DFT results

formula, symmetry, system, experiment, theory, remark, result
SnPbSi2O8, P2/m, -, -, r2SCAN+rVV10, -, hole conductivity effective mass (directional harmonic mean) 1.467 mₑ
Ca8N2Bi2TeSe, Amm2, -, -, HSE06, without LO-TO splitting, highest Γ-point phonon frequency 458 1/cm
In3Al2P2Sb3, R3m, -, -, r2SCAN, -, unit-cell parameter a 4.331 angstrom; lattice parameter c 53.47 angstrom; mass density 4.735 g cm⁻³; nearest-neighbor distance averaged over all atoms 2.619 angstrom
Sc3RuRh2Ga3, P-62m, -, -, LDA, -, computed band gap 0.0 eV
MnTe, Cmc2_1, +2.4% uniaxial deformation along [100], -, PBEsol+DMFT, -, highest long-lived on-site d-electron moment in the paramagnetic (PM) phase 4.759 Bohr magnetons; largest equal-time local magnetic moment of any d shell 4.784 Bohr magnetons
CsRbTeF6, P3, -1% biaxial strain in the (0001) plane, -, DD-RSH-CAM, -, computed band gap 9.0 eV
In3Ga3Sb2P4, Cm, under biaxial strain of +0.8% in the (001) plane, -, CHGNet 0.3.0+D3(BJ) (machine-learned potential), -, energy relative to the unstrained structure 0.327 meV/atom; mean in-plane stress σ∥ (positive = tensile) 0.259 GPa
BeZnGe2Sb3P, P1, -, -, PET-OMat-S (machine-learned potential), -, minimum optical phonon frequency ω_min at the Γ point (imaginary modes negative) 67.58 1/cm
MnFe2Zn4, R-3m, -, -, PBEsol, -, computed band gap 0.0 eV
ordered Mg0.5Zn0.5O, P3m1, under biaxial strain of -1% in the (0001) plane, "Mg0.5Zn0.5O (alloy, P63mc): band gap = 4.5 eV (film)", TASK, -, computed band gap 3.1 eV
hexagonal MnCoGe, P6_3/mmc, +3% uniaxial deformation along [11-20], "MnCoGe (hexagonal Ni2In-type, P63/mmc): ordered moment = 2.4 μB (for Mn, NMR)", HSE03, -, density of states within about 0.2 eV of the Fermi energy 0.378 states/eV per atom; spin polarisation near the Fermi level -24.65 %; maximum site-projected spin moment 3.986 Bohr magnetons; energy relative to the unstrained structure 7.056 meV/atom; uniaxial stress σ (positive in tension) 5.630 GPa
ordered Sc0.8Ga0.2N, Immm, -, -, PBEsol, -, mass density 4.896 g cm⁻³; nearest-neighbor distance averaged over all atoms 2.194 angstrom; unit-cell parameter a 3.130 angstrom; unit cell dimension b 4.458 angstrom; lattice parameter c 15.54 angstrom; average distance from the Ga site to its 6 nearest neighbors 2.188 angstrom
Mg5Se2Te3, R3m, -, -, MACE-MPA-0+D3(BJ) (machine-learned potential), without LO-TO splitting, highest Γ-point phonon frequency 300 1/cm
double perovskite Ba2ScNbO6, Fm-3m, -, -, LDA, doubtful: it includes the strain energy of another functional's geometry, heat of formation -3.5 eV/atom
ScBi2SbS6, P1, -, -, PBEsol, -, computed band gap 1.4 eV
rutile WO2, P42/mnm, +1% biaxial strain in the (100) plane, unstrained WO2 (P21/c): volume = 11.09 Å³/atom (diffraction), TM, -, cell volume per atom 11 Å3/atom
Na2YScS4, P-3m1, -, -, r2SCAN, doubtful, hole conductivity effective mass (directional harmonic mean) 0.766 mₑ
LaNiBi, F-43m, +3.6% shear strain between [001] and [110], -, PBEsol, -, energy relative to the unstrained structure 2.777 meV/atom; shearing stress (τ) 1.013 GPa
orthorhombic LaGaO3, Pnma, under +1.5% shear between [001] and [010], -, HSE06, -, minimum optical phonon frequency ω_min at the Γ point (imaginary modes negative) 76.88 1/cm
Ag4CuAu3As4, I-42m, -, -, PBEsol, -, minimum optical phonon frequency ω_min at the Γ point (imaginary modes negative) 18.04 1/cm
MgSeO4, I-4, -, -, r2SCAN, -, cell volume per atom 19 Å3/atom
InAl3P3As, Pmm2, P = 3 GPa, -, MN15, -, computed lowest direct band-gap energy E_dir 3.369 eV
Ga4PAs2Sb, P-42m, -, -, HISS, -, computed lowest direct band-gap energy E_dir 1.178 eV
Ba2AlNbO6, Fm-3m, -, -, PBEsol, -, bulk modulus B0 173 GPa
Na2RuClBr5, I4mm, -, -, PBEsol, -, cell volume per atom 28 Å3/atom
HfPt2Ga, P6_3/mmc, under biaxial strain of -0.75% in the (11-20) plane, -, r2SCAN, -, cell volume per atom 17 Å3/atom
CaZnSn, P6_3mc, -, -, OFR2, -, density of states within about 0.2 eV of the Fermi energy 0.096 states/eV per atom
Mo2CoB2, Immm, -, -, r2SCAN, -, heat of formation -0.5 eV/atom
Ba2LaTaO6, R-3, +0.8% uniaxial strain along [1-100], -, PBEsol, "doubtful: the cells may differ in a second way, such as a distortion that only some of them made, so their differences needn't come from the stated change", minimum optical phonon frequency ω_min at the Γ point (imaginary modes negative) 67.31 1/cm
CdBe6S7, R3m, -, -, r2SCAN, -, mass density 2.944 g cm⁻³; nearest-neighbor distance averaged over all atoms 2.122 angstrom; unit-cell parameter a 3.520 angstrom; lattice parameter c 61.66 angstrom; average distance from the Be site to its 4 nearest neighbors 2.133 angstrom
Mn2RuAl3, P4/mmm, -, -, r2SCAN, doubtful, cell volume per atom 14 Å3/atom
ordered Rb1.5K0.5Se, P-4m2, -, -, PBE0-1/3, -, computed band gap 3.9 eV